When ScBrI2 (space group Cm, monoclinic) is calculated with PET-OMAD-S+D3(BJ) (machine-learned potential), the average volume per atom is 37.0 A^3/atom.

We ran r²SCAN on ordered Sn0.8Ge0.2Se0.2Te0.8 (space group R3m, rhombohedral) and found that its lowest zone-center optical phonon frequency (negative if imaginary) is 27.31 1/cm.

When Nb2PtNi (space group P4/mmm, tetragonal) is calculated with HSE06 (remark: doubtful), the mean carrier speed at the Fermi energy is 5.559 10⁵ m/s.

We ran SevenNet-l3i5 (machine-learned potential) on Cs2NaInBr4 (space group P2/m) (remark: without LO-TO splitting) and found that its ω_max(Γ) is 98 1/cm.

We ran HSE06 on Mg3Ir2RhAl3 (space group P-62m, hexagonal) and found that its electronic DOS in a window of about ±0.2 eV centered on the Fermi energy is 0.302 states/eV per atom.

When CaCd3 (space group Pm-3m, cubic) is calculated with PBEsol+D3(BJ), the computed electronic band gap is 0.00 eV.

We ran EAM (force field) on Pd5Ag2Cu (space group I4/mmm, tetragonal) and found that its Voigt–Reuss–Hill shear modulus is 43.98 GPa, its Young's modulus E in the Hill approximation is 121.3 GPa, its stiffness matrix element C11 is 243.9 GPa, its stiffness matrix element C12 is 109.6 GPa, its stiffness matrix element C13 is 148.9 GPa and its stiffness matrix element C33 is 195.5 GPa.

We ran RPA@r²SCAN on Ti3Cu (space group P4/mmm, tetragonal) and found that its formation energy per atom is -0.07 eV per atom.

When NaLi2As (space group Fm-3m) is calculated with vdW-DF-cx, the stiffness matrix element C44 is 23.89 GPa, the Hill-averaged Poisson ratio is 0.207, the polycrystalline longitudinal sound velocity is 4.746 km/s, the isotropic aggregate VS is 2.884 km/s and the Debye characteristic temperature from elastic data is 369.0 K.

When SnZrSiGeO7 (space group P1, triclinic) is calculated with PBEsol, the total (electronic + ionic) dielectric constant is 21.1.

When BiSBr (space group P21/m, monoclinic) (under biaxial strain of -0.8% in the (100) plane) is calculated with r²SCAN+D3(BJ), the average volume per atom is 30.3 A^3/atom. Experiment gives unstrained BiSBr (Pnma) a volume of 26.00 Å³/atom (diffraction).

We ran PBEsol on Ti2PtPdGa2 (space group P-6m2, hexagonal) (under 8 GPa pressure) and found that its electronic DOS in a window of about ±0.2 eV centered on the Fermi energy is 0.583 states/eV per atom.